Task: estimate the HSEsol result for pyrite platinum diphosphide.
Answer: volume per atom 15.1 Å3/atom
Measurements on PtP2 (Pa-3) find a volume of 15.40 Å³/atom (diffraction).

Task: estimate the r2SCAN+rVV10 result for RbAgLa₂Se₄ in No. 160.
Answer: volume per atom 31.0 Å3/atom

Task: estimate the PBE result for Tl₂TiO₃ in No. 63.
Answer: volume per atom 17.6 Å3/atom

Q: What does r2SCAN+D4 give for SiIF₅ in No. 8?
A: The volume per atom is 19.1 Å3/atom.

Task: estimate the r2SCAN result for Ni3Zn2Al in P4/mmm.
Answer: volume per atom 11.6 Å3/atom

Q: What does PBE give for Ta4ReRu3 in R-3m?
A: The volume per atom is 16.1 Å3/atom.

Q: What does PBE give for Dy₅Tl₃ in No. 193?
A: The volume per atom is 29.3 Å3/atom.

Task: estimate the r2SCAN result for ZrAlGe in No. 63.
Answer: volume per atom 18.3 Å3/atom

Q: What does r2SCAN+rVV10 give for BaLaF₅ in No. 15?
A: The volume per atom is 16.2 Å3/atom.

Q: What does r2SCAN+U give for double perovskite BaSmCo₂O₅ in No. 123?
A: The volume per atom is 12.9 Å3/atom.

Q: What does r2SCAN+rVV10 give for Na2SrGeSe4 in I-42m?
A: The volume per atom is 27.0 Å3/atom.

Task: estimate the PBE result for Cs₂Au₃S₂Cl in No. 166.
Answer: volume per atom 35.7 Å3/atom